Calculated properties

CsAu3S2 (space group R-3m) was studied in r2SCAN, where its energy of formation equals -0.5 eV/atom.

As measured, WSe2 (2H, P63/mmc) has a band gap of 1.3 eV (time-resolved ARPES). Within HSE06, 3R-WSe2 (space group R3m) is found to have a calculated band gap of 1.5 eV.

Cl2Ti3 (space group P-3m1, #164) was studied in rev-vdW-DF2, where its density equals 3.91 g/cm³ and its states at Fermi level equals 0.601 per eV per atom.

LiO6Tc2V (space group R3, #146) was studied in r2SCAN+U, where its density equals 5.62 g/cm³ and its energy above competing phases equals 26 meV/atom.